Calculated properties

H4Pb2CuO4I2 (P4mm)
functional: GW (G0W0@r2SCAN)
median energy of optical transitions: 8.915 eV

PdIn (Pm-3m)
functional: RPA@r2SCAN
ΔE_f: -0.61 eV per atom
lab value: formation enthalpy = -122.8 kJ/mol (powder, 320 K, liquid-tin solution calorimetry)

Mg4Mo2N (I4/mmm)
functional: PET-OMat-S (machine-learned potential)
ΔE_f: 0.39 eV per atom

W4Te3 (R-3m)
functional: vdW-DF-C09
remark: doubtful: it includes the strain energy of another functional's geometry
ΔE_f: 0.70 eV per atom

Ni3CuAl2 (P3m1)
functional: DFT (PBEsol)
C33: 335.4 GPa
C44: 63.66 GPa
ν_VRH: 0.333
polycrystalline longitudinal elastic wave velocity v_l: 5.961 km s⁻¹
aggregate shear-wave velocity V_S: 2.980 km s⁻¹
Debye temperature Θ_D from the average sound velocity: 437.7 K

SeS2 (P63/mmc)
functional: rev-vdW-DF2
electronic density of states near the Fermi level (within about 0.2 eV): 0.195 states/eV per atom
energy per atom referenced to the R-3m structure: 266.6 meV/atom

Ir2PbGa2 (P63/mmc)
functional: r2SCAN+rVV10
electronic density of states near the Fermi level (within about 0.2 eV): 0.359 states/eV per atom

orthorhombic beryllium silicon nitride (Pna2_1), -0.75% biaxial strain in the (001) plane
functional: hybrid DFT (HSE06)
CBM effective mass: 0.45 m0

SnPb4S2Te3 (I4mm)
functional: hybrid DFT (HSE06)
length of lattice vector a: 4.456 Å
unit-cell parameter c: 31.57 Å
mass per unit volume: 7.388 g/cm3
average nearest-neighbor distance ⟨d_NN⟩: 2.959 Å
minimum distance from Te to its nearest neighbors: 3.084 Å
maximum first-shell Te–neighbour separation r_max: 3.622 Å

TaNbCo4 (P-3m1), P-3m1 order with 38% unlike pairs
functional: DFT (r2SCAN)
computed band gap: 0.00 eV

rock-salt zirconium(III) nitride
functional: DFT-LDA
electronic density of states near the Fermi level (within about 0.2 eV): 0.334 states/eV per atom
mean carrier speed at the Fermi energy: 10.17 10⁵ m/s

CaPt2GaSi (P4/nmm)
functional: WC
ΔE_f: -0.94 eV per atom

NbRuCo2 (I4/mmm)
functional: DFT (PBEsol)
mean atomic volume: 12.5 Å³ per atom

CdYPd5AsP (P4mm)
functional: r2SCAN-L
electronic density of states near the Fermi level (within about 0.2 eV): 0.262 states/eV per atom

AlB2P2Sb (P3m1)
functional: DFT (r2SCAN)
ΔE_f: -0.07 eV per atom

beta-PbO2 (P42/mnm), +2% biaxial strain in the (001) plane
functional: DFT (r2SCAN)
optical reflectivity at a wavelength of 589 nm: 20.30 %
RI at 589 nm: 2.443
589 nm extinction coefficient: 0.638
RI at 193 nm: 1.662
193 nm extinction coefficient: 0.804
lab value: unstrained PbO2 (plattnerite, P42/mnm): refractive index = 2.229 (at 589 nm, single value)

Mn2Ga2S5 (P-3m1), spins ferromagnetic
functional: M06-SX
net magnetic moment μ: 1.11 Bohr magnetons per atom

NiGeO3 (R32), R32 order with 75% unlike pairs
functional: PBEsol+DMFT
maximum dynamically screened moment of a d shell in the paramagnetic state: 1.878 μ_B
largest instantaneous d-shell magnetic moment: 1.912 μ_B

Ba2Pd6SiAs (R-3m)
functional: DFT (r2SCAN)
mean atomic volume: 21.3 Å³ per atom

VMnIrRh (Pmmm), +1.5% biaxial strain in the (001) plane
functional: DFT (r2SCAN)
remark: doubtful
mean atomic volume: 13.8 Å³ per atom

HfTiVTe6 (P3m1), +1.6% biaxial strain in the (0001) plane
functional: HSE06+D3(BJ)
remark: doubtful: the cells may be in different spin or electronic states, so their differences needn't come from the stated change
net magnetic moment μ: 0.14 Bohr magnetons per atom

Rh3Zn2Sb (P-3m1)
functional: PBEsol+SOC
computed band gap: 0.00 eV

GeBr2 (P63mc)
functional: DFT (PBEsol)
remark: doubtful
hole effective mass (harmonic mean over directions): 1.669 m0

V2Al (I4/mmm)
functional: DFT-LDA
remark: doubtful: it includes the strain energy of another functional's geometry
ΔE_f: -0.17 eV per atom